Computed values

Formula  Space group  Case  Theory  Remark  m_e* [mₑ]  experimental value
monoclinic ordered Rb0.4K0.6Cl  C2/m  +1.2% biaxial strain parallel to (010)  WC  -  0.39  -
Zn3InGaO6  R3m  -  GGA-PBEsol  -  0.18  Zn3InGaO6 (R-3m): electron mass = 0.2 m_e (Seebeck coefficient against carrier density)
SnSiC2  P3m1  -  GGA-PBEsol  -  0.33  -
tetragonal HfTiZr2O8  P-42m  -1.5% uniaxial deformation along [001]  r2SCAN meta-GGA  -  2.12  -
Ge2STe  Cm  +1.2% uniaxial strain along [100]  rev-vdW-DF2  -  0.18  -
rhombohedral Mg6ZnS7  R-3m  -2.25% biaxial strain parallel to (0001)  GGA-PBEsol  -  0.41  -
rhombohedral BiFe2AlO6  R3  -  GGA-PBE  -  1.73  -
LuAlO3  P63/mmc  -  GGA-PBE  -  0.37  -
cubic SrTiO3  Pm-3m  +3% uniaxial strain along [111], other dimensions held  GGA-PBEsol  -  0.56  SrTiO3 (Pm-3m): electron mass = 1.5 mₑ (a cyclotron mass, at a low temperature, by quantum oscillations, on electron-doped single crystals)
tetragonal Al2GaBAs4  P-42m  -1.2% biaxial strain parallel to (001)  r²SCAN+rVV10  -  0.22  -
RbZn2BO3Cl2  R32  -  AM05  -  0.49  -
monoclinic SnGe3Se2S2  Pm  biaxially strained by +3% in the (001) plane, cell otherwise fixed  GLLB-SC  doubtful  0.32  -